HfPd2Ag2 [Cmmm], (010) face / PBEsol / work function φ 4.80 eV
CrTaN2 [P63/mmc] / r²SCAN / largest atomic magnetic moment 2.42 Bohr magnetons / magnetisation μ_0M 0.00 T / Fermi-level spin polarization magnitude 0.00 % / energy gain of the FM state over the most stable alternative spin configuration -33 meV per magnetic atom
MgSc2Te4 [R-3m] / HSE06 / calculated band gap 1.59 eV
TiNi15Cu14H16 [P4] / r²SCAN / rigidity modulus 67 GPa / elastic modulus (E) 179 GPa
CuNb3F18 [R-3] / r2SCAN+rVV10 / calculated band gap 2.08 eV
LaInS2 [P63/mmc], neutral vacancy on the S sublattice, under sulfur-rich conditions / r2SCAN+rVV10 / defect formation enthalpy ΔH_f 4.29 eV
CuMg2AlTe4 [I-42m] / r2SCAN+rVV10 / net spin moment 0.00 μB/atom
MgGa3Te4 [P-3m1] / r²SCAN / rigidity modulus 20 GPa / elastic modulus (E) 49 GPa
UHf3C4 [Pmmm], (201) surface / r²SCAN / work function φ 3.10 eV
NaAg3Ti2O6 [C2/m] / HSE06 / calculated band gap 2.66 eV
Cs3TlW2S8 [Pc] / r2SCAN+rVV10 / crystal density 4.60 g cm⁻³ / energy above the lowest-energy combination of other phases 0 meV atom⁻¹ / cohesive energy of the solid 4.35 eV/atom
Zr3Au2N2 [R-3m] / r²SCAN / rigidity modulus 75 GPa / elastic modulus (E) 197 GPa
AcSnGe [Cmcm], face: (0 1 0) / r²SCAN / γ_(010) for the most stable termination 0.49 J m⁻² / work function Φ of the (010) surface (lowest-energy termination) 4.39 eV
Cs2Ni3BC13Te4 [P-6] / r²SCAN / calculated band gap 0.00 eV
Cu2MoTe4 [I-42m] / r2SCAN+rVV10 / bulk modulus K 27 GPa
ScWN3 [I4/m], interstitial He atom / r²SCAN / change in the cell's net magnetic moment due to a single helium interstitial 0.00 Bohr magnetons
Nb2In2C [P63/mmc] / r2SCAN+rVV10 / volume 17.6 Å³/atom
Ta3AuC2 [P-3m1] / r²SCAN / crystal density 15.54 g cm⁻³ / energy above the lowest-energy combination of other phases 8 meV atom⁻¹ / cohesive energy of the solid 7.67 eV/atom / DOS at the Fermi level 0.24 per eV per atom
CsAgTe [Pmma], NM calculation / r2SCAN+rVV10 / volume 39.7 Å³/atom
Ge3Si5 [Pmma] / r2SCAN+rVV10 / net spin moment 0.00 μB/atom
Cu3PS4 [Pmn21] / r2SCAN+rVV10 / bulk modulus K 92 GPa
Zn9In14Te6Se24 [C2], neutral vacancy on the Te sublattice, under tellurium-rich conditions / r2SCAN+rVV10 / defect formation enthalpy ΔH_f 2.98 eV
Mg3Cd5O8 [R-3m] / r²SCAN / volume 11.7 Å³/atom
Sc4AsSe3 [I4/mmm] / r2SCAN+rVV10 (remark: 97% if the elements aren't told apart) / percentage of total facet area from the dominant form in the equilibrium morphology 63 %
Pb2La15Ga2Al13O48 [R3] / r2SCANh / volume 11.2 Å³/atom
Cs2RbGaO3 [C2/m] / r²SCAN / crystal density 4.97 g cm⁻³ / energy above the lowest-energy combination of other phases 10 meV atom⁻¹ / cohesive energy of the solid 3.62 eV/atom
RbAuSe [Cmcm] / r2SCAN+rVV10 / volume 31.3 Å³/atom; vs experiment: volume = 31.76 Å³/atom (diffraction)
Li2HgSiO4 [Pmn21] / HSE06 / calculated direct band gap 3.63 eV
CsPr3Ru4Ir4Si8 [P4/mmm] / r²SCAN / bulk modulus K 90 GPa
Sc2Zr3GeS10 [C2/m] / r²SCAN / rigidity modulus 29 GPa / elastic modulus (E) 70 GPa
Sr2CaPtSbTe2 [P63/mmc] / r²SCAN / net spin moment 0.00 μB/atom
Ni2GaSi [P21/m], (001) surface, no spin / PBEsol / surface formation energy 1.69 J m⁻²